rev-vdW-DF2 run on IrSn [P-3m1], Cd-on-Sn substitution, 1/18 substitution finished: density of states within about 0.4 eV of the Fermi level = 0.462 states/eV per atom
DD-RSH-CAM run on rhombohedral KNbO3 [R3m], Co-on-Nb substitution, 1/7 substitution finished: theoretical gap between filled and empty levels = 0.000 eV, net spin moment of the cell = 6 μB, largest spin moment on one atom = 3.409 μB
DFT-HSE06 run on WN [Pm-3m], neutral H interstitial, 48-atom cell finished: density of states within about 0.4 eV of the Fermi level = 0.206 states/eV per atom
DFT-r2SCAN run on TaNi [P4/nmm], (001) surface, 11.5 Å film finished: density of states within about 0.2 eV of the Fermi level = 0.774 states/eV per atom
OFR2 run on TiPd4Au3 [C2/m], In-on-Au substitution (next to 4 Au and 8 Pd), 1/12 substitution finished: density of states within about 0.4 eV of the Fermi level = 0.508 states/eV per atom
vdW-DF-cx run on IrCo2Ag [R-3m] finished: net magnetic moment = 0.80 μB per atom
DFT-r2SCAN run on Sr3FeN3 [P6_3/m], Bi-on-Sr substitution, 1/12 substitution finished: substitution energy = 2.44 eV
DFT-HSE06 run on Ra2PbTeO6 [Fm-3m], Bi-on-Pb substitution, 1/4 substitution (remark: doubtful: it includes the strain energy of another functional's geometry) finished: substitution energy = 1.73 eV
DFT-HSE06 run on (11-20)-oriented CdZnSe2 surface [R3m], 8.3 Å thick film finished: electron affinity = 3.83 eV
DFT-HSE06 run on (100)-oriented YPd2Ga surface [Pnma], 3.6 Å thick film (remark: doubtful: it includes the strain energy of another functional's geometry) finished: surface energy = 1.34 J/m²
DFT-r2SCAN run on (001)-oriented Ba2PdO3 surface [Immm], 19.8 Å thick film finished: theoretical smallest direct gap = 0.692 eV
DFT-r2SCAN run on Ga2Te5 [I4/m], Pd-on-Te substitution (4-fold site), 1/20 substitution finished: theoretical widest gap near the Fermi level = 1.200 eV, theoretical gap between filled and empty levels = 1.200 eV [lab value: Ga2Te5 (I4/m): smallest direct gap = 1.36 eV (film, optical absorption corrected for scattering)]
DFT-r2SCAN run on Sc3P2Bi [P6_3/mmc], Hf-on-Sc substitution (3-fold site), 1/18 substitution finished: density of states within about 0.4 eV of the Fermi level = 0.367 states/eV per atom
r²SCAN+rVV10+SOC run on Tl2ZrS3 [P2_1/m], Ti-on-Zr substitution, 1/4 substitution finished: substitution energy = 1.12 eV
DFT-r2SCAN run on (010)-oriented PdIn2 surface [Fddd], 7.4 Å thick film finished: density of states within about 0.2 eV of the Fermi level = 0.416 states/eV per atom
DFT-r2SCAN run on Mn3Al8CdSi [Cm], middle pair (remark: doubtful: the moment doesn't fit the electron count, so bands are partly filled on this k-mesh) finished: net spin moment of the cell = 10.78 μB, largest spin moment on one atom = 2.165 μB
DFT-r2SCAN run on Ge3Se2Te [P2_1/m], As-on-Te substitution, 1/8 substitution (remark: doubtful: it includes the strain energy of another functional's geometry) finished: substitution energy = 0.66 eV
DFT-HSE06 run on FrLiAg2S2 [C2/m] finished: median energy of the optical transitions = 6.589 eV, energy of mixing from FrLi3S2 and FrAg3S2 in the P-3m1 structure = -18.83 meV/atom
DFT-HSE06 run on Ga2Al3N2P3 [P1] finished: theoretical widest gap near the Fermi level = 0.759 eV, theoretical gap between filled and empty levels = 0.759 eV
SevenNet-0 (machine-learned potential) run on (10-11)-oriented LaYO3 surface [P6/mmm], 12.1 Å thick film finished: surface energy = 0.57 J/m²
DFT-PBEsol run on Sc5Si3 [P6_3/mcm], Zr-on-Sc substitution (15-fold site), 1/20 substitution finished: density of states within about 0.4 eV of the Fermi level = 0.692 states/eV per atom
DFT-HSE06 run on GeSi6C [Amm2], neutral Si vacancy (next to 1 C), 64-atom supercell finished: density of states within about 0.4 eV of the Fermi level = 0.079 states/eV per atom
DFT-PBEsol run on Pt2CuAl [P4/mmm], Fe-on-Al substitution, 1/8 substitution finished: substitution energy = 2.25 eV
DFT-PBEsol run on Nb6RhAu [Pm-3], Zr-on-Nb substitution, 1/24 substitution finished: density of states within about 0.4 eV of the Fermi level = 0.989 states/eV per atom
DFT-HSE06 run on (100)-oriented MoSn5 surface [I4/mcm], 7.1 Å thick film (remark: doubtful: it includes the strain energy of another functional's geometry) finished: surface energy = 0.78 J/m²
DFT-PBEsol run on Na3Bi [P-3c1], Si-on-Bi substitution, 1/6 substitution finished: net spin moment of the cell = 0.920 μB
MS0 run on AgNCS [P21/m] finished: theoretical band gap = 2.29 eV [lab value: AgNCS (C2/c): band gap = 3.4 eV (powder, nanostructure, diffuse reflectance)]
SevenNet-0 (machine-learned potential) run on (10-10)-oriented ThIrAl surface [P-62m], 12.3 Å thick film finished: surface energy = 1.04 J/m²
mTASK run on β′-MoO3 [P2_1/c] finished: theoretical widest gap near the Fermi level = 2.393 eV, theoretical gap between filled and empty levels = 2.393 eV [lab value: MoO3 (orthorhombic alpha-MoO3, Pnma): band gap = 3.2 eV]
DFT-PBEsol run on TaReSi [P-62m] finished: density of states within about 0.2 eV of the Fermi level = 0.654 states/eV per atom
DFT-HSE06 run on Ca2Pt7ZnP3 [I-4m2], neutral Pt vacancy (site 1 of 4), 26-atom cell finished: density of states within about 0.4 eV of the Fermi level = 0.261 states/eV per atom
DFT-HSE06 run on (010)-oriented V5Ir surface [Cmmm], 6.2 Å thick film finished: theoretical band gap = 0.00 eV